First-principles data

1. KSn₂F₅ in P3: r²SCAN volume 18 Å³/atom
2. RbYSnF₆ in P2₁/m: r²SCAN volume 18 Å³/atom
3. La₂GeI₂ in R-3m: HSE06+D3 volume 35 Å³/atom; vs measured: volume 37.51 Å³/atom (diffraction)
4. NaTl₃ in P6/mmm: r²SCAN volume 30 Å³/atom